{"compound": "Na2In2GeS6", "space_group": "Cc", "system": "+1.5% uniaxial strain along [100]", "method": "PBE", "volume [Å³/atom]": 26.7, "observed": "unstrained Na2In2GeS6 (Cc): volume 25.07 Å³/atom (293 K, diffraction)"}
{"compound": "Cu", "space_group": "Fd-3m", "method": "MACE-MPA-0 (machine-learned potential)", "volume [Å³/atom]": 12.7, "observed": "Cu (Fm-3m): volume 11.50 Å³/atom (diffraction)"}
{"compound": "TiCu3O4", "space_group": "P2/m", "method": "MACE-MPA-0 (machine-learned potential)", "volume [Å³/atom]": 12.0}
{"compound": "bcc In", "method": "PBEsol", "volume [Å³/atom]": 25.8, "observed": "In (I4/mmm): volume 26.02 Å³/atom (diffraction)"}